crystal & symmetry & case & functional & remark & result & experiment \\
\hline
Li$_5$V$_3$O$_8$ & C2/m & - & r2SCAN+U & - & crystallographic density D$_x$ 3.83 g cm⁻³; E$_{hull}$ (compound itself excluded from the hull) 37 meV atom⁻¹ & - \\
ZnMnCrO$_4$ & C2/c & - & HSE06 & - & theoretical band-gap energy 2.77 eV & - \\
Ni$_2$CuGa$_4$ & P4/mmm & - & r2SCAN & - & bulk modulus K 132 GPa & - \\
Cs$_3$Au$_3$Sb$_2$ & R$\bar{3}$m & start: HSE06 & G0W0@HSE06 & - & lowest direct QP gap from one-shot GW starting from HSE06 2.22 eV; E$_g$^dir − E$_g$ (HSE06+G0W0) 0.03 eV & - \\
CsBrF$_6$ (caesium hexafluorobromate) & R$\bar{3}$ & - & r2SCAN & - & magnetization M 0.00 μB/atom & - \\
CsLa2I5 & I4/mcm & - & r2SCAN+rVV10 & - & crystallographic density D$_x$ 5.51 g cm⁻³; cohesion energy 3.73 eV/atom & - \\
Ba$_2$La$_2$Cu$_2$HgSiO$_{10}$ & Fmm2 & - & HSE06 & - & theoretical band-gap energy 2.11 eV & - \\
NaMo$_3$S$_6$ & P6$_3$22 & - & r2SCAN+rVV10 & - & crystallographic density D$_x$ 4.26 g cm⁻³; E$_{hull}$ (compound itself excluded from the hull) 52 meV atom⁻¹; cohesion energy 4.73 eV/atom; density of states at the Fermi level 0.62 per eV per atom & - \\
hexagonal GST147 & P$\bar{3}$m1 & - & optB86b-vdW & - & ΔE$_f$ -0.12 eV/atom & formation enthalpy -0.11687 eV/atom (layered tetradymite-like, 298 K, silver-saturated, extrapolated from 455-505 K, EMF of galvanic cells) \\
kotulskite (PdTe) & P63/mmc & compare: mixture & LDA & - & DFT-LDA atomic volume 20.53 Å^3/atom; E$_f$ (LDA) -0.379 eV/atom & volume 21.17 Å³/atom (diffraction), formation enthalpy -9 kcal/mol, or -0.195 eV/atom (298 K) \\
(NH4)2HAsO4 & P21/c & - & r2SCAN+rVV10 & - & ΔE$_f$ -0.85 eV/atom & formation enthalpy -1181.6 kJ/mol (single crystal, 298.15 K) \\
double perovskite strontium magnesium molybdenum oxide & I4/m & - & r2SCAN & - & magnetization M 0.00 μB/atom & - \\
Ruddlesden-Popper Sr$_3$Fe$_2$O$_6$ & - & - & r2SCAN+U+rVV10 & - & ΔE$_f$ -2.57 eV/atom & formation enthalpy -2.699 eV/atom (298 K) \\
As$_2$Se$_2$S & Cm & - & HSE06+D3 & - & ΔE$_f$ -0.09 eV/atom & - \\
CuAl$_4$As$_3$S$_2$ & I$\bar{4}$m2 & - & HSE06 & - & theoretical min. direct gap 2.10 eV & - \\
Mn$_{11}$SiO$_{24}$ & P2 & compare: mixture & PBEsol against the same mixture & - & PBEsol decomposition energy ΔE$_{decomp}$ (compound minus competing-phase mixture) 23 meV atom⁻¹ & - \\
RbNa$_2$ScF$_6$ & Pc & - & r2SCAN & - & crystallographic density D$_x$ 3.29 g cm⁻³; cohesion energy 4.74 eV/atom & - \\
VRhAs & Pnma & - & r2SCAN & - & crystallographic density D$_x$ 8.62 g cm⁻³; E$_{hull}$ (compound itself excluded from the hull) -49 meV atom⁻¹; cohesion energy 4.95 eV/atom & - \\
K$_2$RuO$_4$ (potassium ruthenate(VI)) & P$\bar{6}$2m & - & HSE06 & - & theoretical band-gap energy 2.50 eV & - \\
Na$_2$NiGe & Cmcm & - & r2SCAN & - & ΔE$_f$ 0.01 eV/atom & - \\
ScAuSi & P$\bar{6}$m2 & - & r2SCAN & - & volume per atom 17.7 Å^3/atom & volume 17.42 Å³/atom (diffraction) \\
FeTiO3 & P1 & - & r2SCAN+U & - & theoretical min. direct gap 1.33 eV & - \\
Ta$_3$Mo$_2$C$_2$N$_3$ & Amm2 & - & r2SCAN+rVV10 & - & ΔE$_f$ -0.90 eV/atom & - \\
Sr$_2$BiSb$_2$ & I4/mmm & - & r2SCAN & - & volume per atom 34.8 Å^3/atom & - \\
Cs$_5$Ni$_2$B$_3$O$_{10}$ & P2 & - & r2SCAN+U & - & crystallographic density D$_x$ 3.62 g cm⁻³; E$_{hull}$ (compound itself excluded from the hull) 127 meV atom⁻¹ & - \\
AlVF$_6$ & R$\bar{3}$ & - & r2SCAN & - & theoretical band-gap energy 1.11 eV & - \\
sulvanite-type Cu$_3$NbTe$_4$ & - & - & PBE & - & crystallographic density D$_x$ 6.09 g cm⁻³; E$_{hull}$ (compound itself excluded from the hull) -86 meV atom⁻¹; cohesion energy 3.69 eV/atom & - \\
double perovskite NiMnSc$_2$O$_6$ & - & - & r2SCAN+U & the magnetic order is undecided & largest atom-resolved magnetic moment 2.65 Bohr magnetons; J$_s$ 0.59 T; E(lowest non-FM order) − E(FM) 1 meV per magnetic atom & - \\
Rb$_2$C$_2$ (dirubidium acetylide) & P$\bar{6}$2m & - & HSE06 & - & theoretical min. direct gap 4.65 eV & - \\
CaMoN$_2$ & P6$_3$mc & - & HSE06 & - & theoretical band-gap energy 0.42 eV & - \\
CuCoF$_6$ & P2/c & - & r2SCAN+U & - & volume per atom 11.5 Å^3/atom & - \\
Ra$_2$AgSb & Fm$\bar{3}$m & - & HSE06 & - & theoretical min. direct gap 0.91 eV & - \\